Within WC, Al2 Ga1 In3 Sb6 (P-4m2) (remark: doubtful: it includes the strain energy of another functional's geometry) is found to have a formation energy of -0.09 eV/atom.
As measured, InSb (F-43m) has a formation enthalpy of -34.1 kJ/mol (298 K, tin solution calorimetry). wurtzite InSb was studied in PBEsol, where its formation energy equals -0.08 eV/atom.
A 2D form of Ga2 S1 Se1 was studied in optB88-vdW (remark: doubtful: it includes the strain energy of another functional's geometry), where its formation energy equals -0.61 eV/atom.
LiLaCdSb2 (Pmmm) was studied in PET-OMAD-S (machine-learned potential), where its formation energy equals -0.58 eV/atom.
Ga1 In2 O6 Sc1 (P-6m2) (1 + 1 superlattice) was studied in PBEsol, where its formation energy equals -2.20 eV/atom.
SnPbSTe (Pm) (2 + 2 superlattice) was studied in r2SCAN (remark: doubtful: it includes the strain energy of another functional's geometry), where its formation energy equals -0.42 eV/atom.
Cd3 S2 Se1 Te1 Zn1 (Pm) (2 + 2 superlattice) was studied in PBE, where its formation energy equals -0.55 eV/atom.
Within PBEsol, Ta2 Ti1 W2 Zr1 (Pmma) (1 + 1 superlattice) is found to have a formation energy of 0.15 eV/atom.
CsSnIClBr (Pmmm) (3 + 3 superlattice) was studied in PBEsol, where its formation energy equals -1.30 eV/atom.
Hf2S2TeSe (P3m1) was studied in optB88-vdW (remark: doubtful: it includes the strain energy of another functional's geometry), where its formation energy equals -1.47 eV/atom.
Ge1 Ru4 Sn1 Zn2 (P4/mmm) (3 + 3 superlattice) was studied in optB88-vdW, where its formation energy equals 0.12 eV/atom.
C2 Hf3 N2 Zr3 (Pm) (1 + 1 superlattice) was studied in PET-OMat-S (machine-learned potential), where its formation energy equals -1.16 eV/atom.
Within PBEsol, Co2 Ni2 Pd1 Pt1 (P3m1) (2 + 2 superlattice) is found to have a formation energy of 0.05 eV/atom.
Within PBEsol, Ga4P2SbAs (Pm) (2 + 2 superlattice) is found to have a formation energy of -0.25 eV/atom.
A 2D form of Bi2 Mn1 Te4 was studied in PET-OMat-S+D3(BJ) (machine-learned potential), where its formation energy equals -0.15 eV/atom.
Within r2SCAN, Mg1 O4 Sc2 (I4/mmm) is found to have a formation energy of -3.18 eV/atom.
Sr2N (R-3m) was studied in WC (remark: doubtful: it includes the strain energy of another functional's geometry), where its formation energy equals -0.66 eV/atom.
Y2Al2SiGe (Amm2) (1 + 1 superlattice) was studied in PET-OMAD-S (machine-learned potential), where its formation energy equals -0.70 eV/atom.
Within PBE, Ge4 Hf1 Ta1 Zr2 (Pmmm) (1 + 1 superlattice) is found to have a formation energy of -0.43 eV/atom.
C1 In1 Mn3 (Pm-3m) was studied in LDA, where its formation energy equals 0.00 eV/atom.
C2 Ge1 Pb4 Si1 (Pm) (2 + 2 superlattice) was studied in WC, where its formation energy equals 1.09 eV/atom.
Co1 Ni1 Pd2 Si4 (P4mm) (1 + 1 superlattice) was studied in optB88-vdW, where its formation energy equals -0.32 eV/atom.
Co1 Ni1 Pt1 (P3m1) was studied in PET-OMat-S (machine-learned potential), where its formation energy equals 0.00 eV/atom.
Nb1 Sb4 Ta1 (P2/m) (1 + 1 superlattice) was studied in PBEsol, where its formation energy equals -0.26 eV/atom.